r²SCAN+rVV10 run on ordered Mg0.5Cd0.5Ag (Fm-3m, no. 225), neutral magnesium monovacancy, pure-element reservoirs, 32-atom supercell (remark: doubtful: it includes the strain energy of another functional's geometry) finished: E_form = 1.50 eV
PBEsol run on Ti-Nb-W-Al compound TiNbW2Al12 (Fmmm, no. 69) finished: D(E) averaged from about 0.4 eV below to about 0.4 eV above EF = 0.322 states/eV per atom
r²SCAN run on ordered Ba0.5Sr0.5Zr0.5Ti0.5O3 (F-43m, no. 216) (remark: doubtful: the cell and its end members may not have kept one structure) finished: excess enthalpy over a mechanical mixture of Fm-3m Ba2ZrTiO6 and Fm-3m Sr2ZrTiO6 = 4.921 meV atom⁻¹
MACE-MPA-0 (machine-learned potential) run on Zn3Be3Se3Te2S (P31m, no. 157) finished: G_VRH = 30.43 GPa, Hill-averaged Young's modulus = 78.35 GPa, highest phonon frequency at q = 0 for the cell used in the calculation = 466.6 1/cm, νH = 0.287, polycrystalline longitudinal elastic wave velocity vl = 4.641 km/s, polycrystalline transverse sound velocity = 2.535 km/s
r²SCAN+rVV10 run on Sn2PtS3Se3 (Cm), sheet, 1 layer (remark: doubtful) finished: VBM depth below vacuum = 5.94 eV
r²SCAN+D3(BJ)-ATM run on ordered CdS0.75Te0.25 (R-3m, no. 166), (11-20) facet, film 9.7 angstroms in thickness finished: work function φ = 5.00 eV
PBEsol run on Fe6AlAsN2 (I-42m), (100) surface, 7.8 Å film finished: work function φ = 4.00 eV
PBE run on Na-Pb compound NaPb (P4/mmm, no. 123), (1 1 0) facet, film 7.1 angstroms in thickness (remark: doubtful: it includes the strain energy of another functional's geometry) finished: surface energy per unit area = 0.36 J/m2
r²SCAN+rVV10 run on 4H-SiC (P6_3mc, no. 186), neutral interstitial carbon, simulation box of 72 atoms finished: cell spin magnetic moment = 2 μB, highest spin magnetic moment among all atomic sites = 0.240 μB
PBE0@PBE run on ordered Hf0.5Zr0.5O2 (P2_1/m, no. 11), (0 1 0) facet, film 5.4 angstroms in thickness finished: calculated band gap = 5.76 eV
PBEsol run on TaSi2C3 (P3m1), Cr substituting for Ta (site 2 of 2), 1 in 8 finished: cell parameter a = 3.150 Å, c lattice constant = 15.91 Å, mean dopant-site bond length (CN = 4) = 1.935 Å, lattice volume change on a per-atom basis = -1.298 %
PET-OMAD-S (machine-learned potential) run on Ta-W-Mo compound TaWMo (I4mm, no. 107), (1 1 0) facet, film 9.0 angstroms in thickness finished: surface energy per unit area = 3.12 J/m2
r²SCAN run on ThSiO4 (I41/amd) finished: harmonic average of the effective mass of holes over crystal directions = 1.278 m0
LDA run on ordered Ga0.6Al0.4As0.4Sb0.6 (R3m, no. 160), (11-20) facet, film 8.5 angstroms in thickness (remark: doubtful: it includes the strain energy of another functional's geometry) finished: surface energy per unit area = 0.68 J/m2
PBE run on calcium magnesium antimonide CaMg2Sb2 (P-3m1, no. 164) finished: cell parameter a = 4.689 Å, c lattice constant = 7.583 Å, crystallographic density Dx = 3.821 g/cm³, average distance from each atom to its closest neighbor = 2.951 Å, smallest interatomic separation = 2.869 Å; vs measured: a = 4.66, c = 7.58 Å (Al2CaSi2 type, X-ray diffraction), density 3.95 g/cm³ (Al2CaSi2 type, direct density measurement)
HSEsol run on Al3NPAs (P3m1, no. 156), (11-20) facet, film 7.3 angstroms in thickness finished: calculated band gap = 2.05 eV
r²SCAN run on ordered In0.25Ga0.75As0.5Sb0.5 (P3m1, no. 156), (11-20) facet, film 6.4 angstroms in thickness finished: average distance from each atom to its closest neighbor = 2.524 Å, slab thickness between the outermost nuclei = 5.182 Å, smallest interatomic separation = 2.413 Å
PBEsol run on sodium arsenide NaAs (P2_12_12_1, no. 19), (1 0 0) facet, film 8.9 angstroms in thickness finished: work function φ = 3.44 eV
LDA run on Sc3AlN4 (P-43m) finished: average volume per atom = 12.9 Å3/atom
PBEsol run on SnC (Pnnm), (001) surface, 3.5 Å film finished: VBM depth below vacuum = 4.24 eV
PBEsol run on Pt-In compound PtIn2 (Fm-3m, no. 225), (1 1 0) facet, film 9.0 angstroms in thickness finished: surface energy per unit area = 1.00 J/m2
PET-OMAD-S+D3(BJ) (machine-learned potential) run on ordered Mg0.75Zn0.25O (P4/mmm, no. 123), (1 1 0) facet, film 4.3 angstroms in thickness finished: surface energy per unit area = 1.34 J/m2
PBE run on Fe-Co-Pt-Ni compound Fe2Co2PtNi (P4mm, no. 99), neutral cobalt monovacancy (13-fold site), simulation box of 24 atoms finished: average outward movement of the atoms coordinating the defect site = -0.048 Å, maximum host-atom displacement = 0.080 Å
LDA run on ZrSnTe4 (P2/m) finished: D(E) averaged from about 0.4 eV below to about 0.4 eV above EF = 0.554 states/eV per atom
PBE run on HfTiCN (P4/mmm, no. 123), neutral carbon antisite on the nitrogen site, 32-atom supercell, +0.5% in-plane biaxial strain, (001)-oriented in the ordered crystal's frame finished: average outward movement of the atoms coordinating the defect site = -0.015 Å, maximum host-atom displacement = 0.056 Å
MEAM (force field) run on Co-Pt compound CoPt (P2/m, no. 10) finished: average volume per atom = 13.5 Å3/atom; vs measured: CoPt (P4/mmm): volume 13.34 Å³/atom (diffraction)
MACE-MPA-0 (machine-learned potential) run on lithium sodium silver oxide LiNa2AgO2 (C2/c, no. 15) finished: G_VRH = 10.31 GPa, Hill-averaged Young's modulus = 28.61 GPa, highest phonon frequency at q = 0 for the cell used in the calculation = 512.0 1/cm, νH = 0.388, polycrystalline longitudinal elastic wave velocity vl = 4.022 km/s, polycrystalline transverse sound velocity = 1.724 km/s
r²SCAN run on Au2O3 (Fdd2), (010) surface, 6.4 Å film finished: surface energy per unit area = 1.41 J/m2
PET-OMat-S (machine-learned potential) run on ordered Sc0.6In0.4N (C2/m, no. 12), (1 0 0) facet, film 4.7 angstroms in thickness finished: surface energy per unit area = 2.10 J/m2
PBE+D3(BJ) run on Al2NP (R3m, no. 160), oxygen dopant on a nitrogen site, 6.25% O doping finished: calculated E_LUMO − E_HOMO = 0.000 eV
r²SCAN run on ordered AlSb0.25P0.25As0.5 (Pm, no. 6) (remark: doubtful: it includes the strain energy of another functional's geometry) finished: excess enthalpy over a mechanical mixture of Pmn21 Al2PAs and Pmn21 Al2SbAs = 20.58 meV atom⁻¹
SCAN run on Cu-Ga-Sn compound Cu6GaSn (P-6m2, no. 187) finished: D(E) averaged from about 0.4 eV below to about 0.4 eV above EF = 0.294 states/eV per atom